We ran r²SCAN on rhombohedral Zr₄Pt₃NiGe₄ in No. 160 and found that its hole mass (harmonic mean over directions) is 0.458 m_e.
When rhombohedral Hf₃Zr₂CN₄ in No. 160 (-1% biaxial strain in the (10-10) plane) is calculated with GGA-PBEsol, the lattice constant c is 38.90 Å, the density is 11.29 g/cm³, the mean distance to the nearest neighbour is 2.244 Å, the shortest distance from Hf to its first shell of neighbours is 2.217 Å, the longest distance from Hf to its first shell of neighbours is 2.300 Å and the strain normal to the (10-10) plane is 0.758 %.
We ran MACE-MPA-0 (machine-learned potential) on As2FeAlO6 in C2/m and found that its volume is 12 Å³ per atom.
When tetragonal La₂YAlO₆ in No. 123 is calculated with GGA-PBE, the mean electron effective mass is 0.82 electron masses.
When Ag2As2S3Te3 in Cm is calculated with LAK, the density of states within about 0.2 eV of the Fermi level is 0.346 states/eV per atom.
We ran r²SCAN on tetragonal SrTiO₃ in No. 140 (+3% uniaxial strain along [001]) and found that its calculated band gap is 2.4 eV. In the lab, unstrained SrTiO3 (perovskite, I4/mcm) shows a band gap of 3.26 eV (single crystal, 3 K, optical absorption).
When orthorhombic CrMoN₂ in No. 25 (+2% biaxial strain in the (001) plane) is calculated with GGA-PBEsol, the density of states within about 0.2 eV of the Fermi level is 0.688 states/eV per atom and the mean Fermi velocity is 3.303 10⁵ m/s.
We ran PBE0@PBE on AlN (+2.4% biaxial strain in the (11-20) plane, other dimensions held) and found that its calculated band gap is 5.8 eV. In experiments on unstrained AlN (P63mc), the band gap is 6.3 eV (direct).